Computed values

EAM (force field) predicts that orthorhombic TaPt2Cu (space group Pmmm, No. 47) has a lowest optical phonon at the zone centre (negative if imaginary) of 37.93 cm⁻¹.
PBEsol+SOC gives CoPd3 (space group P4/mmm) (+1% biaxial strain in the (001) plane) a density of states within about 0.2 eV of the Fermi level of 1.098 states/eV per atom, a largest spin moment on one atom of 2.028 μB and a largest orbital moment on one atom, in size of 0.102 μB. In experiments on unstrained CoPd3 (alloy, Fm-3m), the ordered moment is 2 μB (for Co, neutron diffuse scattering).
r²SCAN predicts that tetragonal K3VO4 (space group I-42m, No. 121) has a static dielectric constant of 6.
r2SCAN+D3(BJ) gives monoclinic InGaBi2S2 (space group Cm, No. 8) (under +3.38% shear between [001] and [010]) (remark: without LO-TO splitting) a highest zone-center phonon of 292 cm⁻¹.
PBEsol0 predicts that rhombohedral HfSH2 (space group R3m, No. 160) has a calculated smallest direct gap of 1.688 eV.
PBEsol gives FeCo3Cu2 (space group P2/m) a formation energy of 0.1 eV per atom.
optB88-vdW gives tetragonal CsSrAs (space group P4/nmm, No. 129) a calculated band gap of 1.0 eV.
HISS+SOC gives rhombohedral PdAu2Sn4 (space group R-3m, No. 166) (uniaxial strain ∥ [0001]: +3%) a volume of 23 Å³ per atom.
PET-OMat-S (machine-learned potential) predicts that B1 ZnO has a volume of 10 Å³ per atom. As measured, ZnO (P63mc) has a volume of 11.80 Å³/atom (diffraction).
r²SCAN predicts that monoclinic Mg3CdRh4Ge2 (space group Cm, No. 8) has a formation energy of -0.5 eV per atom.
PBEsol predicts that monoclinic WO3 (space group P2_1/c, No. 14) has a formation energy of -2.2 eV per atom. Measurements on WO3 (monoclinic, P21/c) find a formation enthalpy of -842.7 kJ/mol (298 K).
WC predicts that tetragonal Zn4HgSeTe4 (space group I-4, No. 82) (remark: doubtful: it includes the strain energy of another functional's geometry) has a formation energy of -0.3 eV per atom.
r²SCAN predicts that orthorhombic CsBrF2 (space group Pnnm, No. 58) (+1.5% biaxial (010) strain at constant perpendicular cell length) (remark: without LO-TO splitting) has a highest zone-center phonon of 448 cm⁻¹.
r²SCAN gives trigonal Au5Cu (space group P-3m1, No. 164) a resistivity times mean free path, ρλ (along c) of 10.19 10⁻¹⁶ Ω m².
PBEsol gives triclinic RbCdPBr3Cl3 (space group P1, No. 1) a calculated smallest direct gap of 2.765 eV.
PBEsol predicts that Cs2HgIBr3 (space group Immm) has a volume of 41 Å³ per atom.
Stillinger-Weber (force field) gives wurtzite HgS a volume of 25 Å³ per atom. As measured, HgS (F-43m) has a volume of 25.05 Å³/atom (diffraction).
PBEsol gives TaNiAs (space group P63/mmc) (remark: without LO-TO splitting) a highest zone-center phonon of 363 cm⁻¹.
PBEsol gives trigonal Mg3Cd3Se2Te4 (space group P3m1, No. 156) (remark: doubtful) a mean electronic relative permittivity of 6.782 and a long-wavelength refractive index (mean over directions) of 2.604.
PBEsol+U gives orthorhombic ScVO4 (space group Cmcm, No. 63) a calculated smallest direct gap of 3.207 eV. When ScVO4 (I41/amd) is measured, the optical gap is 3.49 eV (77 K, lowest band of the luminescence excitation spectrum).
PBEsol gives GaAl2PAs2 (space group P3m1) (at 4 GPa) a lowest optical phonon at the zone centre (negative if imaginary) of 55.00 cm⁻¹, a mean lattice thermal conductivity at 300 K of 29.47 W/(m K), a lattice thermal conductivity across the c axis at 300 K of 32.95 W/(m K), a lattice thermal conductivity along the c axis at 300 K of 22.52 W/(m K) and a mean lattice thermal conductivity at 300 K with a single isotope of each element of 29.75 W/(m K).
r2SCAN+D3(BJ) gives Sc2S2O6ClF (space group Pm) a mean electronic relative permittivity of 3.027 and a long-wavelength refractive index (mean over directions) of 1.740.
PBEsol+DMFT gives monoclinic NiAg3In2 (space group P2/m, No. 10) a largest lasting moment of a d shell in the paramagnet of 0.092 μB, a largest instantaneous moment of a d shell of 0.945 μB and a mass enhancement of the quasiparticles of 1.230.
LDA gives tetragonal ordered ZnS0.25Se0.75 (space group I-42m, No. 121) (ε = +2% along [001], all other strain components zero) an energy relative to the unstrained cell of 2.577 meV/atom and a uniaxial stress, positive in tension of 1.909 GPa.